DFT results

crystal  symmetry  case  observed  theory  result
Ba$_5$Si$_3$ (barium silicide)  I4/mcm  -  Ba5Si3 (P4/ncc): volume 36.84 Å³/atom (298 K, diffraction)  DFT-PBE  volume per atom 37.3 A^3/atom
Gd2Ni2AlC  Immm  -  -  DFT-r2SCAN  formation enthalpy -0.46 eV atom⁻¹
intermetallic SrCu  Pnma  -  -  DFT-r2SCAN  mass per unit volume 4.44 g/cm³; energy relative to competing phases 41 meV per atom; cohesive energy (E$_{coh}$) 2.88 eV atom⁻¹; D(E$_F$) 0.54 per eV per atom
ilmenite-type TiSnO$_3$  R$\bar{3}$  -  band gap 1.82 eV (powder, diffuse reflectance)  G0W0 from r²SCAN  theoretical fundamental band gap from G₀W₀ 2.53 eV
A15 trimolybdenum silicide  -  -  formation enthalpy -116.4 kJ/mol (cubic)  DFT-r2SCAN  formation enthalpy -0.33 eV atom⁻¹
intermetallic CsCu$_3$Au$_6$  P$\bar{3}$1m  -  -  DFT-PBE  net spin moment 0.00 μB/atom
TlCuO  I-4m2  -  -  DFT-HSE06  theoretical E$_g$ (direct) 1.57 eV
intermetallic Ba$_2$Pt(111) surface  Fm$\bar{3}$m  -  -  DFT-PBE  surface energy γ 0.31 J m-2
ScFeSi  Pnma  no spin  -  DFT-r2SCAN  volume per atom 14.5 A^3/atom
LiSr$_2$IO$_6$  C2/m  -  -  DFT-r2SCAN  mass per unit volume 5.44 g/cm³; energy relative to competing phases -43 meV per atom; cohesive energy (E$_{coh}$) 4.38 eV atom⁻¹
CsGeI3  R3m  -  band gap 1.74 eV (300 K, band-edge photoluminescence peak)  HISS  theoretical HISS band gap 1.26 eV; theoretical excess of the smallest direct bandgap over the fundamental bandgap at the HISS level 0.00 eV
GaSe grown at 900 °C (anion share 1) with Cd at a doping level of 10^19 cm⁻³  -  -  -  Ours   (r²SCAN)  log10 p (cm^-3) 18.30; acceptor energy level 0.124 eV; chemical-potential supersaturation 0.390 eV
L12 La$_3$In  Pm$\bar{3}$m  -  -  r²SCAN+rVV10  mass per unit volume 6.90 g/cm³; energy relative to competing phases 5 meV per atom; cohesive energy (E$_{coh}$) 4.23 eV atom⁻¹; D(E$_F$) 1.31 per eV per atom
magnesium monoiodide (MgI)  P$\bar{3}$m1  -  -  DFT-r2SCAN  ion-clamped dielectric constant (r²SCAN) 5.44
intermetallic PaCo$_3$  Pm$\bar{3}$m  -  -  DFT-r2SCAN  net spin moment 0.37 μB/atom
NiAs-type nickel bismuthide  -  -  -  DFT-r2SCAN  net spin moment 0.00 μB/atom
Th3O4NF  P3m1  -  -  DFT-HSE06  theoretical E$_g$ (direct) 4.43 eV; mass per unit volume 9.90 g/cm³; energy relative to competing phases 29 meV per atom
intermetallic ZrNb  Pm$\bar{3}$m  -  -  DFT-r2SCAN  formation enthalpy 0.16 eV atom⁻¹
GdNiAs (gadolinium nickel arsenide)  P$\bar{6}$m2  -  -  DFT-r2SCAN  mass per unit volume 8.64 g/cm³; energy relative to competing phases 31 meV per atom; cohesive energy (E$_{coh}$) 4.98 eV atom⁻¹; D(E$_F$) 0.35 per eV per atom
C_B(0,0) C_B(1,1) C_N(-1,-1) C_N(0,0) C_N(1,1) O_N(-1,0) complex in hBN under (+0.8, +0.8)% strain  -  -  -  ΔSCF with r²SCAN  triplet level above the ground state 2.54 eV
intermetallic SrNi$_2$(111) surface  Fd$\bar{3}$m  spin-restricted  -  DFT-PBE  surface energy γ 0.64 J m-2
MgZnSeS  P3m1  -  -  DD-RSH-CAM with spin-orbit coupling  theoretical excess of the smallest direct bandgap over the fundamental bandgap at the DD-RSH-CAM level 0.00 eV
GaSb grown at 680 °C (anion share 0.8) with Be at a doping level of 10^20.3 cm⁻³  -  -  -  HSE (33% exact exchange) defect energies in mass action  log10 p (cm^-3) 20.30; log₁₀(solubility/cm⁻³) 20.18; chemical-potential supersaturation 0.0736 eV
AlGaN$_2$ (2H polytype, 20 µm layer, dopant conc. 4E+15 cm⁻³)  -  -  -  VASP (mBJ)  breakdown voltage V$_B$ 7990 V; peak E-field at breakdown 4.82 MV/cm; log₁₀ J$_{tun}$ at breakdown -8.96 A/cm²; v$_{drift}$ of electrons at breakdown 0.753 10⁷ cm/s